## tetragonal NaRhP in #129, no spin
r2SCAN results
mean atomic volume: 18 A^3/atom

## orthorhombic LiEuBi in #62
r2SCAN results
mean atomic volume: 28 A^3/atom

## orthorhombic potassium alanate in #63
r2SCAN results
mean atomic volume: 18 A^3/atom
experiment: KAlH4 (I41/a): volume = 15.62 Å³/atom (diffraction)

## Rb2TiI4Cl2 in I4/mmm
r2SCAN results
mean atomic volume: 38 A^3/atom

## tetragonal Ag₂MgO₄ in #88
r2SCAN results
mean atomic volume: 11 A^3/atom

## trigonal SrMg₂Bi₂ in #164
HSEsol results
mean atomic volume: 31 A^3/atom

## hexagonal CaMg₆Pt₃ in #187
r2SCAN results
mean atomic volume: 21 A^3/atom

## monoclinic palladium(II) chloride in #14
PBE results
mean atomic volume: 29 A^3/atom
experiment: PdCl2 (Pnnm): volume = 23.33 Å³/atom (diffraction)

## monoclinic Cu₂SiS₃
r2SCAN results
mean atomic volume: 17 A^3/atom

## hexagonal Gd₃RhIr₂Sn₃ in #189
r2SCAN results
mean atomic volume: 21 A^3/atom

## rhombohedral Mn₂Se₃ in #160
r2SCAN results
mean atomic volume: 21 A^3/atom

## K4SrU3O12 in Im-3m
PBE results
mean atomic volume: 17 A^3/atom
experiment: volume = 16.23 Å³/atom (diffraction)

## La3P2S in I4/mmm
r2SCAN results
mean atomic volume: 27 A^3/atom

## cubic PtTl₃I in #221
r2SCAN+rVV10 results
mean atomic volume: 31 A^3/atom

## monoclinic FeF₂·2H₂O in #12
r2SCAN+rVV10 results
mean atomic volume: 8 A^3/atom

## cubic BaSrZr₂O₆ in #225
r2SCAN results
mean atomic volume: 15 A^3/atom

## rhombohedral KLaO₂ in #166
PBE results
mean atomic volume: 19 A^3/atom
experiment: volume = 18.49 Å³/atom (diffraction)

## tetragonal CsAu₄Sb₂ in #139
r2SCAN+rVV10 results
mean atomic volume: 31 A^3/atom

## Th6Mn23 in Fm-3m
r2SCAN results
mean atomic volume: 18 A^3/atom
experiment: volume = 16.93 Å³/atom (diffraction)

## hexagonal zirconium nitride in #194, no spin
r2SCAN results
mean atomic volume: 12 A^3/atom
experiment: ZrN (Fm-3m): volume = 11.99 Å³/atom (diffraction)

## orthorhombic Cs₂As₃ in #69
r2SCAN results
mean atomic volume: 41 A^3/atom

## ThCr2Si2-type CeNi₂As₂
r2SCAN results
mean atomic volume: 17 A^3/atom

## tetragonal CrSeF in #109
PBE results
mean atomic volume: 19 A^3/atom

## hexagonal TlTaS₂ in #194
rev-vdW-DF2 results
mean atomic volume: 21 A^3/atom

## alpha-tin tungstate
r2SCAN results
mean atomic volume: 14 A^3/atom
experiment: volume = 13.65 Å³/atom (diffraction)

## orthorhombic BaHgS₂ in #26
r2SCAN+rVV10 results
mean atomic volume: 28 A^3/atom
experiment: volume = 27.86 Å³/atom (296 K, diffraction)

## cubic CoPdHg₈ in #221
r2SCAN results
mean atomic volume: 24 A^3/atom

## CsKTa2Se6 in Cm
r2SCAN+rVV10 results
mean atomic volume: 29 A^3/atom

## RbFeOBr2 in Pbcm
r2SCAN+rVV10 results
mean atomic volume: 26 A^3/atom

## BiBr3 in P21/c
r2SCAN+D4 results
mean atomic volume: 33 A^3/atom
experiment: volume = 33.01 Å³/atom (diffraction)

## orthorhombic LiFeS₂ in #23
r2SCAN results
mean atomic volume: 21 A^3/atom

## rhombohedral CuTa₂S₄ in #160
r2SCAN results
mean atomic volume: 18 A^3/atom